* monoclinic CsRu(AsO₄)₂ (space group C2/m): r2SCAN V/N 16.5 A^3/atom
* trigonal Be₃O(CN₂)₂ (space group P3m1): r2SCAN V/N 8.4 A^3/atom
* V2As (space group Pmmn): PBEsol V/N 13.5 A^3/atom
* SnSe (space group Pm-3m): HSE06 V/N 24.2 A^3/atom; vs expt.: SnSe (Fm-3m): volume = 27.27 Å³/atom (diffraction)
* monoclinic Y₂Pt₃Ge₃Si₂ (space group C2): r2SCAN V/N 17.9 A^3/atom
* MgTe (space group P42/mnm): PBE V/N 36.0 A^3/atom; vs expt.: MgTe (P63mc): volume = 33.00 Å³/atom (diffraction)
* orthorhombic CsMgIrF₆ (space group Imma): r2SCAN V/N 15.6 A^3/atom
* hexagonal LaZnAs (space group P6₃/mmc): PBE V/N 22.8 A^3/atom
* monoclinic NaLiGeS₃ (space group Cc): r2SCAN+rVV10 V/N 22.3 A^3/atom
* monoclinic CaScIrO₆ (space group P2₁): r2SCAN+rVV10 V/N 12.7 A^3/atom
* LaCo2Al3 (space group P6/mmm): r2SCAN V/N 16.9 A^3/atom
* rhombohedral CsBrO₃ (space group R3m): r2SCAN V/N 20.2 A^3/atom
* trigonal Cu₂AlCrO₄ (space group P3̄m1): r2SCAN+U V/N 10.4 A^3/atom
* trigonal HfTeS (space group P3m1): r2SCAN+rVV10 V/N 26.6 A^3/atom
* SrMnSi2O6 (space group C2): r2SCAN+U V/N 12.8 A^3/atom
* orthorhombic Rb₂MnCl₅ (space group Cmcm): r2SCAN+U+rVV10 V/N 29.2 A^3/atom
* tetragonal Li₂HgGeO₄ (space group I4̄2m): r2SCANh V/N 11.6 A^3/atom
* tetragonal CaMg₂NiO₄ (space group P4/mmm): PBE V/N 10.8 A^3/atom
* MgAgAs-type LuPtSb: HSE06 V/N 22.8 A^3/atom
* Na2CoN (space group P4/mmm): r2SCAN V/N 20.7 A^3/atom
* orthorhombic RhNbO₄ (space group Imma): r2SCAN V/N 10.9 A^3/atom
* orthorhombic NdCoGa (space group Pnma): PBE V/N 19.0 A^3/atom
* trigonal AgNi₂Cl₇ (space group P3̄): r2SCAN V/N 24.1 A^3/atom
* Rb2ScGaCl6 (space group Fm-3m): r2SCAN+rVV10 V/N 29.4 A^3/atom